DFT results

According to HSE06 hybrid DFT, Cd2Ge2As3P (C2) has a theoretical energy band gap of 0.8 eV.
At the SevenNet-l3i5 (machine-learned potential) level, As4B3Bi2Ga3 (P3m1) shows a second-order elastic constant C44 of 17.54 GPa, a Hill-averaged Poisson ratio of 0.343, a polycrystalline longitudinal elastic wave velocity v_l of 3.943 km/s, a transverse acoustic velocity v_T in polycrystalline form of 1.930 km/s and a Debye temperature from elastic constants of 235.2 K.
At the MACE-MPA-0 (machine-learned potential) level, AuMgRuTa (F-43m) shows a formation enthalpy of -0.1 eV atom⁻¹.
At the Stillinger-Weber (force field) level, CdHg3S4 (I-42m) shows an average volume per atom of 25 Å³/atom.
According to HSE06 hybrid DFT, Cr8Hf2TaTi (P-4m2) has an average volume per atom of 14 Å³/atom.
At the WC level, barium iron tantalate (Fm-3m) (ferromagnetic alignment) shows an average volume per atom of 13 Å³/atom.
According to PBEsol+SOC, AlBr6Sc (Fm-3m) (keeping the ScGaBr6 lattice) has an orientationally averaged effective hole mass (harmonic average) of 1.024 m₀.
At the GGA-PBEsol level, AuPd3Sb6Sn2 (R-3) shows an average volume per atom of 23 Å³/atom.
According to SevenNet-l3i5 (machine-learned potential), Fe6CoNi3 (P4mm) has a lowest optical phonon frequency at Γ (imaginary shown as negative) of 65.06 cm⁻¹.
According to r²SCAN+SOC, CdPbS2 (P4/mmm) has a density of states within about 0.2 eV of the Fermi energy of 0.114 states/eV per atom.
According to HSE06 hybrid DFT, Mn3Se4 (Fd-3m) has a magnetic moment per atom of 0.4 μ_B/atom.
At the DFT-LDA level, gallium monosulfide (R-3m) ([11-20] axis strained uniaxially by +1.2%) shows a theoretical energy band gap of 1.3 eV. Experimentally, GaS (3-layer polytype, R-3m) has a band gap of 2.55 eV (film, room-temperature photoluminescence).
At the GGA-PBEsol level, FePt6In (P4/mmm) shows a density of states within about 0.2 eV of the Fermi energy of 0.805 states/eV per atom, an electron spin polarization in an energy window around E_F of 2.94 %, a largest single-site spin moment (m_max) of 3.279 Bohr magnetons and a local orbital moment on the most magnetic species of 0.043 Bohr magnetons.
According to rVV10, C2H4S2 (Pna21) (at 4.5 GPa) has an average volume per atom of 11 Å³/atom.
According to r2SCAN meta-GGA, Cu3SbTe4 (I-42m) (+3% equibiaxial strain in (001)) has an a-axis lattice constant of 6.259 angstrom, a c lattice constant of 11.64 angstrom, a density of 5.992 g/cc, an average nearest-neighbor distance of 2.619 angstrom, a min. Sb–1NN distance of 2.862 angstrom and a longest Sb–neighbour distance in the first coordination sphere of 2.862 angstrom.
According to GGA-PBEsol, LaPt2Zn3 (P6/mmm) has a formation enthalpy of -0.7 eV atom⁻¹.
According to r2SCAN meta-GGA, tetragonal indium(II) telluride (I4/mcm) (-1.6% equibiaxial strain in (100)) has an average volume per atom of 33 Å³/atom. Experimentally, unstrained InTe (Fm-3m) has a volume of 29.22 Å³/atom (diffraction).
At the r²SCAN+D3(BJ) level, Bi4Cl2Ru (I4/m) shows an effective mass of electrons of 0.88 m₀.
At the PBEsol+D3(BJ) level, Cs2La2SSe3 (P3m1) shows an orientationally averaged effective hole mass (harmonic average) of 0.851 m₀.
According to v2-sregTM, O5Sc2Sr2 (P4/mmm) has an effective mass of electrons of 0.77 m₀.
At the HSE12s level, AgIn2Sb (Amm2) (keeping the In2AuSb lattice) (remark: doubtful) shows a density of states within about 0.2 eV of the Fermi energy of 0.282 states/eV per atom.
According to DFT-LDA, TiAg3 (Fm-3m) has an average volume per atom of 16 Å³/atom.
According to r2SCAN meta-GGA, MgPd2Zr (P63/mmc) has a B_0 of 128 GPa.
At the HSE06+D3 level, thiourea (thiocarbamide) (Pnma) ([001] axis strained uniaxially by +1.2%) shows an a-axis lattice constant of 7.413 angstrom, a unit-cell edge length b of 8.506 angstrom, a density of 1.445 g/cc, an average nearest-neighbor distance of 1.139 angstrom, a min. S–1NN distance of 1.704 angstrom and a longest S–neighbour distance in the first coordination sphere of 1.704 angstrom. In experiments on CH4N2S (Pnma), a = 7.657, b = 8.588, c = 5.485 Å (diffraction, on the paper's own axes).
At the PBE0 level, strontium magnesium molybdenum oxide (P-1) shows a photon energy at which the absorption coefficient reaches 10 μm⁻¹ of 4.845 eV, a reflectivity R(λ = 589 nm) of 12.83 %, a refractive index at 589 nm of 2.116, an extinction coefficient at 589 nm of 0.000, a refractive index at 193 nm of 1.683 and an extinction coefficient at 193 nm of 0.916.
According to r2SCAN meta-GGA, C3Ta4 (R-3m) (keeping the Hf4C3 lattice) has a theoretical energy band gap of 0.0 eV.
At the HSE06 hybrid DFT level, AlPt2Ti (P4/mmm) (-2% equibiaxial strain in (001)) shows an average volume per atom of 14 Å³/atom.
At the PBEsol+DMFT level, CdCoRhTi (F-43m) shows a theoretical energy band gap of 0.0 eV.
According to HSE06 hybrid DFT, Pb2SSe (P4/mmm) ([001]–[110] shear strain: +3%) has a theoretical energy band gap of 0.6 eV. Experimentally, unstrained PbS0.5Se0.5 (alloy, Fm-3m) has a band gap of 0.33 eV (300 K).
At the PET-MAD-S 1.6 (machine-learned potential) level, rock-salt TiC (Fm-3m) shows a B_0 of 247 GPa. As measured, it has a bulk modulus of 240 GPa.
According to HISS, AgAuIn4 (Pmma) (remark: doubtful: it includes the strain energy of another functional's geometry) has a relative energy E_rel (reference: P-6m2 ordering) of -2.384 meV atom⁻¹.
According to GGA-PBEsol, Ni2Pt (P-3m1) (keeping the CoNi2 lattice) has a density of states within about 0.2 eV of the Fermi energy of 1.374 states/eV per atom, an average Fermi velocity of 3.258 10⁵ m/s, an electron spin polarization in an energy window around E_F of -67.91 %, a largest single-site spin moment (m_max) of 0.641 Bohr magnetons, a spin-orbit-induced magnetic anisotropy energy (positive for an easy axis) of 0.173 meV atom⁻¹ and a magnetocrystalline anisotropy constant K (K > 0 for an easy axis) of 2.671 MJ/m³.